tetragonal BaPr2CoS5 (I4/mcm) | HSE06 (remark: 4f levels left out) | computed energy gap: 2.27 eV
TiNb2Zn6 (P6/mmm) | r2SCAN | magnetic moment per atom: 0.01 μ_B/atom
Ag5BiS4 (Immm) | r2SCAN | computed energy gap: 0.59 eV
LiMn3(HSeO3)6(SeO3)2 (R-3) | r2SCAN+U | hydrostatic pressure coefficient of the energy gap: 0.3 meV/GPa | computed change in band gap per unit volumetric strain: -0.01 eV | computed dE_g^dir/d ln V: -0.11 eV | d ln M/d ln V: 0.07 | bulk modulus of elasticity: 36.9 GPa
monoclinic NaLi2Np3S6 (C2/m) | r2SCAN | magnitude of the Np spin magnetic moment with spin-orbit coupling: 3.48 μB | net spin magnetic moment including spin–orbit interaction: 11.62 μB per formula unit
orthorhombic PrMgNi4H4 (Pmn21) | r2SCAN | shear modulus μ: 50.3 GPa | E-modulus: 132 GPa | transverse contraction ratio: 0.31 | density: 6.61 g cm⁻³ | bulk modulus of elasticity: 117 GPa | universal anisotropy: 0.22
orthorhombic Sr4SnSbO (Cmcm) | r2SCAN+rVV10 | V/N: 30.6 Å³ per atom
trigonal BaTaSbS6 (P312) | r2SCAN with spin–orbit coupling | VB spin splitting: 46 meV | linear spin-splitting coefficient for holes: 0.31 eV Å | conduction-band spin splitting: 0.00 meV | spin-splitting coefficient α for conduction electrons: 0.06 eV Å
hexagonal URhAl (P-62m) | r2SCAN | DOS at the Fermi level: 0.77 per eV per atom
orthorhombic NaCa3Sb2H (Immm) | r2SCAN+rVV10 | mean Bader charge on sodium atoms: 0.79 e | mean Bader charge on calcium atoms: 1.41 e | mean Bader charge on antimony atoms: -2.10 e | mean Bader charge on hydrogen atoms: -0.82 e
quaternary Heusler MnCoRhSn (F-43m) | r2SCAN | shear modulus μ: 75.7 GPa | E-modulus: 197 GPa | transverse contraction ratio: 0.30 | density: 9.64 g cm⁻³ | bulk modulus of elasticity: 168 GPa | universal anisotropy: 1.0
triclinic Yb2Te2S2O13 (P-1) | r2SCAN | V/N: 14.6 Å³ per atom; vs experiment: volume = 14.51 Å³/atom (298 K, diffraction)
Mg3RhGa2 (Immm) | r2SCAN | single-crystal elastic constant C11: 86.3 GPa | single-crystal elastic constant C12: 57.1 GPa | single-crystal elastic constant C13: 79.0 GPa | single-crystal elastic constant C22: 132 GPa | single-crystal elastic constant C23: 30.3 GPa | single-crystal elastic constant C33: 111 GPa
monoclinic TlWBr3Cl3 (Cm) | r2SCAN+U+rVV10 | a-axis hole effective mass: 1.0 m_0 | hole effective mass along b: 2.5 m_0 | m_h* (⊥ ab plane): 3.2 m_0
monoclinic Ca2CrVO7 (Cm) | r2SCAN+U | hole effective mass at 28 degrees from the direction perpendicular to the bc plane: 3.4 m_0 | hole effective mass along b: 4.1 m_0 | hole eff. mass (28° from c): 5.3 m_0
hexagonal Mn2NiN (P63/mmc) | r2SCAN | V/N: 10.8 Å³ per atom